First-principles data

compound & symmetry & case & functional & remark & result & measured \\
\hline
LiBaPO4 & P63 & - & r²SCAN & - & bulk modulus B0 73 GPa & - \\
Pt2YCa5 & P-1, #2 & - & r²SCAN & - & crystallographic density Dx 4.57 g cm⁻³; energy above the lowest-energy combination of other phases 20 meV/atom; cohesive energy 3.89 eV/atom; electronic DOS g(EF) 0.62 per eV per atom & - \\
RhB & P-6m2, #187 & - & r²SCAN & - & formation energy -0.28 eV/atom & - \\
Pb3O2Se & C2/m, #12 & - & r²SCAN & - & V/N 27.6 Å3/atom & - \\
ZrHg & P4/mmm & (001) surface & GGA-PBE & - & surface energy 1.51 J/m^2 & - \\
SrCa4O5 & I4/m & - & r²SCAN & - & energy above the lowest-energy combination of other phases 24 meV/atom & - \\
AlSb grown in a hydrogen ambient (10^−1 bar, 500 °C, anion share 0.6) with Zn at a doping level of 10^18.2 cm⁻³ and given a post-growth anneal at 400 °C & - & - & VASP (PBEsol with hybrid band edges) & - & log₁₀ of the hole density in cm⁻³ 18.08; log₁₀(compensating charge density/cm⁻³) 14.38; dopant chemical potential relative to saturation -0.275 eV & - \\
RbHoO2 & R-3m & - & HSE06 & 4f levels left out & calculated energy band gap 5.10 eV & - \\
TiCa2O4 & P2_1/c, #14 & - & the study of doping limits (r2SCAN, against HSE06's band edges) & - & p-type dopability limit above the valence band edge 1.46 eV; EC − EF at the n-type doping limit -0.95 eV & - \\
PaRaN2(10-17) surface & R-3m, #166 & - & r²SCAN & - & work function φ 2.24 eV & - \\
ATO-type SiO2 with 12 CF2 bridges & - & - & PBE perturbation theory for the electronic part and Born charges, with r2SCAN-D4 force constants & - & ε(0) 3.98 & - \\
vacancy-ordered double perovskite Cs2SnCl6 & Fm-3m & - & r2SCAN+rVV10 & - & calculated direct band gap 3.06 eV & optical gap 4.66 eV (diffuse reflectance) \\